In experiments on WS2 (R3m), the electron affinity is 3.62 eV (film, 1 layer, inverse photoemission with UPS). PBE+SOC gives a free-standing 2D crystal of tungsten disulfide (WS₂) in No. 194 (2-layer slab) an electron affinity of 3.98 eV.
HSEsol predicts that HfSi₂C₃ in No. 36 has a computed smallest direct gap of 0.895 eV.
optB88-vdW gives Y₂ScGaAl₂N₆ in No. 5 (remark: doubtful: it includes the strain energy of another functional's geometry) a formation energy of -1.54 eV per atom.
vdW-DF-cx gives PtNiZn2 in Pmmm (remark: doubtful: it includes the strain energy of another functional's geometry) a formation energy of -0.44 eV per atom.
vdW-DF2 gives a neutral Hg interstitial in BaHg in Pm-3m (32-atom cell, Ba-rich) (remark: doubtful: it includes the strain energy of another functional's geometry) a formation energy of 2.70 eV.
PBEsol predicts that a phosphorus substitutional on oxygen (next to 1 Ti and 2 Zr) in zirconium titanate (ZrTiO₄) in No. 26 (1/16 substitution) has a net spin moment of the cell of 1 μB and a largest spin moment on one atom of 0.415 μB.
r2SCAN predicts that the (110) surface of fluorite-type cobalt disilicide (3.8-Å-thick slab) has a surface energy of 1.81 J/m².
As measured, the (110) surface of GaP (F-43m) has an electron affinity of 3.74 eV ((110) face, photoemission ionisation energy less the band gap). LDA predicts that the (110) surface of 3C-gallium phosphide (7.8-Å-thick slab) has an electron affinity of 4.38 eV.
LDA predicts that a niobium substitutional on molybdenum in TiMoSi₄ in No. 22 (1/6 substitution) (remark: doubtful: it includes the strain energy of another functional's geometry) has a substitution energy of -0.26 eV.
PBE gives NaLiTaNbO6 in R3 a formation energy of -2.60 eV per atom.
rev-vdW-DF2 gives a neutral selenium-site vacancy (site 2 of 4) in PbCdSe₂ in No. 156 (32-atom host supercell) a mean outward shift of the defect site's first shell of neighbours of -0.536 Å and a largest shift of a host atom of 0.547 Å.
PET-MAD-S 1.6 (machine-learned potential) predicts that Sc₃Al₂InN₆ in No. 8 has a formation energy of -1.49 eV per atom.